Calculated properties

At the r2SCAN+rVV10 level, FeC2N2Se2 [C2/m] (remark: not the ground state) shows a volume per atom of 18 A^3/atom.
According to PBEsol, TaV2Mo5 [#139] has a volume per atom of 15 A^3/atom.
According to optB88-vdW, SrPdCuGe2 [#119] has a volume per atom of 20 A^3/atom.
At the HSE06 level, KNaCu2Se2 [P-3m1] shows a volume per atom of 22 A^3/atom.
According to GFN1-xTB (tight binding), zinc-blende BP [F-43m] (-3.6% uniaxial strain along [001]) has a volume per atom of 12 A^3/atom. In experiments on unstrained BP (F-43m), the volume is 11.77 Å³/atom (diffraction).
According to LDA, Ni2PdSn [#194] has a volume per atom of 14 A^3/atom.
At the HSE06 level, Mg2PtSi [#194] shows a volume per atom of 17 A^3/atom. When Mg2PtSi (P63/mmc) is measured, the volume is 16.73 Å³/atom (diffraction).
According to PBEsol, NbAuLi [#67] (at p = 9 GPa) has a volume per atom of 15 A^3/atom.
According to r2SCAN+D3(BJ), Ba2GeO4 [I4/mmm] has a volume per atom of 15 A^3/atom.
According to CAM-B3LYP, CsK2BiF6 [#146] has a volume per atom of 22 A^3/atom.
At the MEAM (force field) level, TiNi2 [#63] (uniaxially strained by -1% along [010]) (remark: doubtful: it relaxed to a cell whose proportions differ from the given one's by over 8%) shows a volume per atom of 13 A^3/atom.
At the CHGNet 0.3.0 (machine-learned potential) level, tetragonal YC2 [I4/mmm] (+2% uniaxial strain along [110]) shows a volume per atom of 14 A^3/atom. In experiments on unstrained YC2 (I4/mmm), the volume is 13.95 Å³/atom (diffraction).
At the HSE06 level, In2Ti2O7 [#12] ((001) in-plane biaxial strain of -2%) shows a volume per atom of 13 A^3/atom.
At the PBEsol level, Ta6Zn2GaAl3 [#5] shows a volume per atom of 16 A^3/atom.
At the GFN1-xTB (tight binding) level, SnSi4C5 [#160] shows a volume per atom of 12 A^3/atom.
At the PBEsol level, Mg3Cu3S4Te2 [#156] (at p = 4 GPa) shows a volume per atom of 21 A^3/atom.
According to BEEF-vdW, laitakarite (Bi4Se2S) (at p = 1.5 GPa) has a volume per atom of 31 A^3/atom.
At the HISS level, SnSiO4 [#47] shows a volume per atom of 10 A^3/atom.
According to LDA, Pb2CdSe3 [#164] has a volume per atom of 25 A^3/atom.
According to MS-PBEl, CdPt [P4/mmm] has a volume per atom of 17 A^3/atom.
According to PBEsol, WV2C3 [#38] has a volume per atom of 9 A^3/atom.
At the MACE-MPA-0 (machine-learned potential) level, MgMnNi4Au2N2 [#139] ((100) in-plane biaxial strain of -3%) (remark: not the ground state) shows a volume per atom of 12 A^3/atom.
At the PET-OMat-S (machine-learned potential) level, Cr4NiGaS8 [#216] shows a volume per atom of 17 A^3/atom.
At the LAK level, Y6Al2C [#225] shows a volume per atom of 26 A^3/atom.